Calculated properties

Q: What does DFT-r2SCAN give for Sc17CO6N10 [C2/m]?
A: The energy above competing phases is 13 meV/atom and the states at Fermi level is 0.17 per eV per atom.

Q: What does r²SCAN+U give for ZnMoF5 [C2/c] (remark: the magnetic order is undecided)?
A: The net magnetic moment is 0.00 μB/atom.

Task: estimate the DFT-r2SCAN result for Co$_{2}$NiCaO$_{6}$ [Cmcm].
Answer: bulk modulus 132 GPa

Q: What does r²SCAN+rVV10 give for SnCuAgTe$_{3}$ [P2$_{1}$/m]?
A: The shear modulus is 12 GPa and the Young's modulus is 33 GPa.

Q: What does DFT-r2SCAN give for NiMg [P4/mmm]?
A: The calculated band gap is 0.00 eV.

Task: estimate the DFT-r2SCAN result for LiZnGa [P63/mmc].
Answer: formation energy -0.23 eV/atom

Task: estimate the DFT-HSE06 result for K$_{6}$O$_{2}$Se [P$\bar{3}$1m].
Answer: calculated least direct gap 1.96 eV

Q: What does PBE0, of the electrons alone, at long wavelengths give for Hf$_{3}$Zn$_{3}$LuF$_{21}$ [Cmc2$_{1}$]?
A: The birefringence is 0.002 and the refractive index is 1.407.

Task: estimate the derived from AMSET without the carriers' screening of phonons (r²SCAN's bands fitted to HSE06's, with spin-orbit coupling), and from the phonons' Boltzmann equation (r²SCAN) result for β-iron tetraphosphide.
Answer: peak figure of merit with holes at 600 K for the lattice scaled from 300 K 0.13

Q: What does r²SCAN+U give for VTiTlO$_{5}$ [Pnma]?
A: The formation energy is -2.45 eV/atom.

Task: estimate the DFT-r2SCAN result for Mg2Os4Si5 [Ibam].
Answer: volume 14.2 Å³/atom

Task: estimate the r²SCAN+rVV10 result for Ta$_{4}$GeC$_{3}$ [P6$_{3}$/mmc].
Answer: formation energy -0.63 eV/atom

Task: estimate the r²SCAN+rVV10 result for GaAsHI [P3m1].
Answer: net magnetic moment 0.00 μB/atom

Q: What does DFT-r2SCAN give for Hf4Zr2Mo2ON [I4/mmm]?
A: The density is 11.08 g/cm³, the cohesive energy is 6.58 eV/atom and the states at Fermi level is 0.881 per eV per atom.

Q: What does DFT-HSE06 give for InKAs$_{4}$ [Fdd2]?
A: The calculated least direct gap is 1.27 eV.

Task: estimate the DFT-HSE06 result for Ge$_{2}$SeS [P2$_{1}$/m] (carriers: electrons).
Answer: least vertical distance from the electrons' band to the next, near its edge, in HSE06, up to 5 eV 0.02 eV and limited density-of-states mass of the electrons in HSE06 0.61 mₑ

Q: What does DFT-r2SCAN give for SiOS [I41/a]?
A: The mean linear thermal expansion at 300 K in the full quasi-harmonic approximation by r2SCAN is 10.0 10⁻⁶/K and the share of the positive part of the expansion at 300 K that modes with a negative Grüneisen parameter cancel, by r2SCAN is 0.00 %.

Q: What does Meep, on r²SCAN with the gap of HSE06 give for Ag3SnGe3SiP6 [Fmm2]?
A: The wire-grid extinction ratio at 365 nm is 67.5 dB and the wire-grid transmittance at 365 nm is 57 %.

Q: What does DFT-HSE06 give for HfCuRbS$_{3}$ [Cmcm]?
A: The calculated band gap is 1.66 eV.
Experimentally, it has a band gap of 1.7 eV (powder, diffuse reflectance).

Q: What does a learned potential, quasi-harmonic to first order, on a structure that the potential relaxed and DFT didn't give for Ga$_{4}$Ni$_{8}$HfMg$_{3}$ [Pm$\bar{3}$m]?
A: The thermal expansion along c at 300 K by a learned potential is 14.9 10⁻⁶/K.

Q: What does r²SCAN+U give for NiMg$_{6}$O$_{8}$ [Fm$\bar{3}$m]?
A: The calculated band gap is 2.06 eV.

Q: What does DFT-r2SCAN give for the Ta$_{6}$Pb$_{4}$O$_{19}$ (1 0 0) surface [I23]?
A: The surface energy is 0.81 J/m2.

Task: estimate the Boltzmann equation in PET-MAD, on a structure that the potential relaxed and DFT didn't, with Hf's mass set to 72.6 result for HfGe$_{2}$O$_{6}$ [P4$_{2}$/mnm] (temperature: 300, grain: 20, mass of: Hf, mass: 72.6).
Answer: share of the lattice thermal conductivity that is tunnelling between modes at 300 K by the Boltzmann equation in a learned potential, with one element's mass changed 4.98 %, share of the heat-carrying phonons' scattering that is by four-phonon collisions at 300 K by the Boltzmann equation in a learned potential, with one element's mass changed 3.0 %, free path beyond which half of the heat is carried at 300 K by the Boltzmann equation in a learned potential, with one element's mass changed 28.5 nm, lattice thermal conductivity along a at 300 K by the Boltzmann equation in a learned potential, with one element's mass changed 14.28 W/(m K), lattice thermal conductivity along b at 300 K by the Boltzmann equation in a learned potential, with one element's mass changed 14.28 W/(m K) and lattice thermal conductivity along c at 300 K by the Boltzmann equation in a learned potential, with one element's mass changed 19.84 W/(m K)

Q: What does DFT-HSE06 give for PtRuSb$_{6}$ [C2/m]?
A: The calculated band gap is 0.07 eV.

Q: What does DFT-HSE06 give for boron oxide [Imm2] (temperature: 300)?
A: The lattice thermal conductivity in its best direction at 300 K by the Boltzmann equation in HSE06 is 221.01 W/(m K), the mean lattice thermal conductivity with one isotope of each element at 300 K by the Boltzmann equation in HSE06 is 159.81 W/(m K), the share of the heat-carrying phonons' scattering that is by four-phonon collisions at 300 K by the Boltzmann equation in HSE06 is 1.1 %, the free path beyond which half of the heat is carried at 300 K by the Boltzmann equation in HSE06 is 107.2 nm, the lattice thermal conductivity along a at 300 K by the Boltzmann equation in HSE06 is 221.01 W/(m K) and the lattice thermal conductivity along b at 300 K by the Boltzmann equation in HSE06 is 131.67 W/(m K).
When B2O3 (amorphous) is measured, the thermal conductivity is 0.58 W/(m K) (300 K).

Q: What does HSE06+D3 give for RhSmS$_{3}$ [Pnma] (remark: 4f levels left out)?
A: The calculated band gap is 1.29 eV.

Task: estimate the DFT-r2SCAN result for the (10-12) surface of BaMgZn4 [P6/mmm].
Answer: surface energy 0.78 J/m2

Q: What does DFT-r2SCAN give for Mo$_{2}$ThGe$_{2}$ [Imma]?
A: The density is 9.42 g/cm³, the energy above competing phases is 139 meV/atom, the cohesive energy is 5.31 eV/atom and the states at Fermi level is 0.53 per eV per atom.

Task: estimate the DFT-r2SCAN result for Fe$_{15}$V$_{4}$Ti$_{4}$Si$_{9}$ [R3m].
Answer: formation energy -0.42 eV/atom

Task: estimate the DFT-HSE06 result for Pr$_{6}$K$_{8}$Se$_{3}$S$_{12}$ [P2] (remark: 4f levels left out).
Answer: calculated least direct gap 1.91 eV and calculated band gap with spin-orbit coupling 1.64 eV

Q: What does DFT-HSE06 give for CsNaY$_{3}$O$_{2}$F$_{9}$ [Ama2]?
A: The calculated band gap is 6.59 eV.

Q: What does DFT-r2SCAN give for MoVNb$_{2}$Se$_{6}$ [P6$_{3}$22]?
A: The shear modulus is 55 GPa and the Young's modulus is 132 GPa.